Calculated properties

1. orthorhombic Ga2PdLa (Cmmm, no. 65), -3% uniaxial strain along [001], other dimensions held: PBE+rVV10L calculated band gap 0.00 eV
2. WCo3 (Pm-3m): DFT-PBEsol volume 11.2 Å³/atom; vs experimental value: WCo3 (P63/mmc): volume = 11.69 Å³/atom (diffraction)
3. trigonal Al3N2P (P3m1, no. 156): PET-OMat-S (machine-learned potential) energy of formation -0.88 eV/atom
4. orthorhombic Pt2PdTe3 (Cmc21, no. 36), -1% biaxial strain in the (001) plane: DFT-PBE (remark: doubtful) energy relative to the unstrained cell 2.538 meV/atom